First-principles data

Crystal	Space group	System	Method	Remark	Result	observed
RbO2F2	C2/m	(010) surface, 6.6 Å film	PBEsol	-	surface energy 0.07 J/m^2	-
Sr3Ni	P6322	-	HSE06	-	Hill-averaged shear modulus G_H 11.56 GPa; Hill-averaged Young's modulus 28.52 GPa; elastic modulus C11 32.77 GPa; elastic modulus C12 10.43 GPa; elastic modulus C13 9.18 GPa; elastic modulus C33 37.69 GPa	-
K3CrH6	Fm-3m	(110) surface, 5.9 Å film	PBEsol	-	surface energy 0.32 J/m^2	-
Cl₂Cs₂I₂Sn (100)	I4/mmm, #139	13.8-Å-thick slab	PBEsol+D3	-	electron affinity 2.88 eV	-
CFe₂Ge₂ScY	Cm, #8	neutral interstitial Y (Yᵢ), 28-site supercell	PBEsol	-	D(E) averaged from about 0.4 eV below to about 0.4 eV above E_F 0.581 states/eV per atom	-
Ge₂Pd₂Y (100)	I4/mmm, #139	4.2-Å-thick slab	HSE06	doubtful	D(E) averaged from about 0.2 eV below to about 0.2 eV above E_F 0.484 states/eV per atom	-
Cs₂STe₂Zn₂ (010)	C2/m, #12	11.0-Å-thick slab	LDA	-	calculated direct gap E_g,dir 1.828 eV	-
Al₄Co₃Mn	P4/mmm, #123	-	PBEsol	-	atomic volume 11.6 Å^3/atom	-
RuZnSn4	I4/mcm	neutral Sn vacancy, 24-atom cell, from the pure elements	MS-B86bl	doubtful: it includes the strain energy of another functional's geometry	E_f 1.05 eV	-
La₅Ru₂	P1̄, #2	Au dopant on a Ru site (AuRu), site fraction 1/8	MACE-MPA-0 (machine-learned potential)	-	substitutional energy -0.79 eV	-
AlCNbZr	P3̄m1, #164	Sn dopant on an Al site (SnAl), site fraction 1/8	rev-vdW-DF2	-	D(E) averaged from about 0.4 eV below to about 0.4 eV above E_F 0.378 states/eV per atom	-
Ca₂Cu₁₁Ge₄Zn	I4/mmm, #139	-	N12	-	D(E) averaged from about 0.4 eV below to about 0.4 eV above E_F 0.298 states/eV per atom	-
Fe₂MnNi₂Pt (110)	P4mm, #99	5.6-Å-thick slab	r2SCAN	not the ground state	electron work function 4.66 eV	-
Ba₂HgPSb	P2₁/m, #11	-	HISS+SOC	-	calculated direct gap E_g,dir 1.030 eV	-
Cr₃C₂ (trichromium dicarbide)	Cmcm, #63	(110) slab, 5.3-Å-thick slab	PBEsol+DMFT	-	largest long-lived d-shell local moment in the paramagnetic state 0.600 μ_B; maximum instantaneous local moment of a d shell 2.079 μ_B; quasiparticle mass enhancement 1/Z 1.423	-
Cu₂Mg₃Rh (110)	P4/mmm, #123	4.4-Å-thick slab	r2SCAN	-	mean nearest-neighbour (NN) spacing 2.601 angstrom; z_max − z_min of the slab's atomic positions 3.085 angstrom; smallest interatomic separation 2.576 angstrom	-
Ni₃PtSb₄Sr₂	P4̄m2, #115	neutral Sb-on-Ni antisite defect (SbNi) (5-fold site), 30 atoms per supercell, pure elements as reference	r2SCAN	-	E_f 1.73 eV	-
Na₂O₂Zn	P2₁/c, #14	neutral interstitial O (Oᵢ), 40 atoms per supercell, pure elements as reference	HSE06	doubtful: it includes the strain energy of another functional's geometry	E_f 0.52 eV	-
Rb₂Se₄Sn₂Sr (010)	C2/m, #12	8.4-Å-thick slab	rMS-RPBEl	doubtful: it includes the strain energy of another functional's geometry	surface energy 0.19 J/m^2	-
GdBiO4	P21/c	-	PBEsol	-	formation energy from the elements -2.05 eV atom⁻¹	-
Ba5As2	P-1	neutral Ba vacancy (4-fold site), 28-atom cell, As-rich	r2SCAN	-	E_f -0.17 eV	-
Br₂S₂Zr	P1̄, #2	two-dimensional structure, 1-layer-thick film	rev-vdW-DF2	-	ionization potential 6.37 eV	-
RbKGeF6	P3m1	-	PBEsol	-	ρ_calc 3.826 g/cm³; mean nearest-neighbour (NN) spacing 2.060 angstrom; cell parameter a 5.736 angstrom; c-axis lattice parameter 4.740 angstrom; average distance d_avg from K to the 12 nearest atoms 2.933 angstrom; average distance d_avg from Rb to the 12 nearest atoms 2.942 angstrom	-
ordered GeS₀.₅Se₀.₅	P2₁/c, #14	two-dimensional structure, 1-layer-thick film	HSE06	-	calculated energy gap 1.88 eV	bulk GeS0.5Se0.5 (alloy, Pnma): band gap = 1.38 eV (polarised absorption and photoreflectance)
Cs2CeIBr5	Cm	-	PBEsol+U	doubtful: it includes the strain energy of another functional's geometry	enthalpy of mixing ΔH_mix from the P3̄m1 end members Cs₂CeBr₆ and Cs₂CeI₆ 3.860 meV per atom	-
Cu₂GeMgTe₄	I4̄2m, #121	-	PBEsol	-	formation energy from the elements -0.23 eV atom⁻¹	-
C₅Nb₂Si₂Zr	P3m1, #156	P dopant on a Si site (PSi) (site 2 of 2), site fraction 1/8	PBEsol	-	substitutional energy 0.94 eV	-
La5NiTe2	Pbam	(100) surface, 8.1 Å film	r2SCAN	-	electron work function 2.76 eV	-
Au₅CuSn₄	-	slab model of the (110) surface, around 12 Å in thickness	HSE06	doubtful	D(E) averaged from about 0.2 eV below to about 0.2 eV above E_F 0.303 states/eV per atom	-
C₂Mn₄PtV	Immm, #71	-	HSE06	doubtful: the cell and its end members may not have kept one structure	enthalpy of mixing ΔH_mix from the Immm end members V₅PtC₂ and Mn₅PtC₂ 811.4 meV per atom	-
D019 trititanium aluminide	-	Ir dopant on a Ti site (IrTi), site fraction 1/18	r2SCAN	-	calculated HOMO-LUMO gap 0.000 eV	-
La₂NiPt₃Si₄	P4̄m2, #115	-	r2SCAN	-	cell parameter a 4.254 angstrom; c-axis lattice parameter 9.866 angstrom	-